First-principles data

According to SevenNet-l3i5 (machine-learned potential), LaNO4 [I41/amd, no. 141] has an average volume per atom of 12.6 Å³/atom. At the DFT (PBEsol) level, Ni4B3 [Pnma, no. 62] (biaxial ε_∥ = -0.8%, (010) plane) shows an average volume per atom of 8.1 Å³/atom. When unstrained Ni4B3 (Pnma) is measured, the volume is 8.36 Å³/atom (diffraction). According to rev-vdW-DF2, diamond-cubic Ge has an average volume per atom of 23.9 Å³/atom. Experiment gives it a volume of 22.64 Å³/atom (298 K, diffraction). According to rigid-ion Morse (force field), LiNbO3-type ZnTiO3 has an average volume per atom of 10.1 Å³/atom. According to DFT (PBE), Sn4SSeTe2 [P2/m] (+1.5% biaxial strain in the (001) plane) has an average volume per atom of 29.6 Å³/atom. At the revPBE level, cubic HfO2 shows an average volume per atom of 11.2 Å³/atom. Experiment gives it a volume of 11.15 Å³/atom (diffraction). At the DFT (PBEsol) level, Hf2TiVO8 [C2/m, no. 12] (biaxial ε_∥ = -2.4%, (001) plane) shows an average volume per atom of 11.0 Å³/atom. According to PW91, K2NiO2 [I4/mmm] (-1.2% biaxial strain in the (001) plane) has an average volume per atom of 19.8 Å³/atom. Experimentally, unstrained K2NiO2 (I4/mmm) has a volume of 20.06 Å³/atom (diffraction). At the r2SCAN meta-GGA level, Li8PbO6 [R-3, no. 148] (at p = 2.5 GPa) shows an average volume per atom of 8.9 Å³/atom. When Li8PbO6 (R-3) at ambient pressure is measured, the volume is 9.24 Å³/atom (diffraction). At the SevenNet-l3i5+D3(BJ) (machine-learned potential) level, MgSn5O6 [Cm, no. 8] (at p = 3 GPa) shows an average volume per atom of 15.9 Å³/atom. According to MACE-MPA-0 (machine-learned potential), BaSrZr2O6 [P4/mmm] has an average volume per atom of 15.1 Å³/atom. At the PBE+U level, CsW2CrO7 [P21, no. 4] shows an average volume per atom of 14.9 Å³/atom. At the DFT (PBEsol) level, Sn [P63/mmc] (+0.8% biaxial strain in the (11-20) plane) shows an average volume per atom of 35.3 Å³/atom. As measured, unstrained Sn (I41/amd) has a volume of 27.05 Å³/atom (diffraction). According to PBE+D3, brownmillerite Sr2In2O5 [Ima2, no. 46] has an average volume per atom of 16.2 Å³/atom. In experiments on Sr2In2O5 (Ima2), the volume is 15.46 Å³/atom (diffraction). At the MACE-MPA-0 (machine-learned potential) level, CuSnO2 [P4/nmm] shows an average volume per atom of 16.5 Å³/atom. At the DFT-LDA level, BeMg [P-6m2, no. 187] (at p = 8 GPa) shows an average volume per atom of 13.1 Å³/atom. According to PET-OMAD-S (machine-learned potential), InGa2Al3N6 [Cm, no. 8] (under uniaxial strain of +0.5% in the [001] direction) has an average volume per atom of 11.6 Å³/atom. At the DFT-LDA level, BN [P-6m2, no. 187] (biaxial ε_∥ = +2%, (0001) plane) shows an average volume per atom of 8.9 Å³/atom. Experiment gives unstrained BN (F-43m) a volume of 5.91 Å³/atom (diffraction). According to DFT-LDA, ordered Ga0.125Al0.875 [R-3m, no. 166] has an average volume per atom of 15.9 Å³/atom. According to PBE+D3(BJ), ordered Sn0.5Ge0.5S0.5Se1.5 [P3m1, no. 156] (under uniaxial strain of -1% in the [1-100] direction) has an average volume per atom of 23.1 Å³/atom. At the DFT (PBEsol) level, PbSi3C2Ge2 [Pm, no. 6] (at p = 20 GPa) shows an average volume per atom of 13.8 Å³/atom. According to PBE+D3(BJ), ordered W0.5Mo0.5SSe [Cm, no. 8] (under uniaxial strain of +3.6% in the [001] direction) has an average volume per atom of 18.9 Å³/atom. At the PET-OMAD-S (machine-learned potential) level, ordered Ga0.25Al0.75P0.5As0.5 [P3m1, no. 156] shows an average volume per atom of 21.6 Å³/atom. At the RPBE level, ZrN [P63/mmc, no. 194] (under uniaxial strain of -3% in the [1-100] direction) shows an average volume per atom of 12.0 Å³/atom. Experiment gives unstrained ZrN (Fm-3m) a volume of 11.99 Å³/atom (diffraction). At the r2SCAN meta-GGA level, Nb3Te4 [P63/m, no. 176] (under uniaxial strain of -1% in the [1-100] direction) shows an average volume per atom of 26.3 Å³/atom. When unstrained Nb3Te4 (P63/m) is measured, the volume is 25.69 Å³/atom (diffraction). At the DFT (PBEsol) level, In4Sb3As [P-43m] shows an average volume per atom of 33.0 Å³/atom. According to PET-OMAD-S (machine-learned potential), InGa4AlN6 [Cm, no. 8] has an average volume per atom of 11.9 Å³/atom. According to DFT (PBEsol), B2 PtAl has an average volume per atom of 14.3 Å³/atom. At the PBE+U level, Y2CrSbO7 [Imma] shows an average volume per atom of 12.4 Å³/atom. At the MACE-MPA-0 (machine-learned potential) level, Hf2NbTi5Si8 [Pmm2, no. 25] (biaxial ε_∥ = +1.2%, (010) plane) shows an average volume per atom of 15.8 Å³/atom. According to DFT-LDA, ZrSiCSn [P3m1] has an average volume per atom of 17.4 Å³/atom. According to WC, Y2HfTiO7 [C2/m, no. 12] (C2/m configuration, 100% heteroatomic pairs) has an average volume per atom of 15.3 Å³/atom.